Simulation summary

| crystal | symmetry | case | functional | remark | result | lab value |
|---|---|---|---|---|---|---|
| hexagonal gadolinium indate | - | C interstitial defect | r²SCAN | with one O atom pushed out of its site | binding energy E$_b$ of one inserted C atom -5.07 eV; ΔV on adding one C atom 8.0 Å³ | - |
| NiOsSb4 | C2/m | - | r²SCAN+rVV10 | - | density 9.51 g/cm^3; decomposition energy (negative if stable) 16 meV/atom; cohesive energy per atom 4.24 eV atom⁻¹; electronic DOS g(E$_F$) 0.32 per eV per atom | - |
| rhombohedral LiYZn$_{17}$ | R3m | - | r²SCAN | - | density 6.89 g/cm^3; decomposition energy (negative if stable) 22 meV/atom; cohesive energy per atom 1.79 eV atom⁻¹; electronic DOS g(E$_F$) 0.26 per eV per atom | - |
| NaInS2 | R-3m | no spin | r²SCAN+rVV10 | - | volume 20.6 Å³/atom | NaInS2 (R-3m): volume = 20.76 Å³/atom (diffraction) |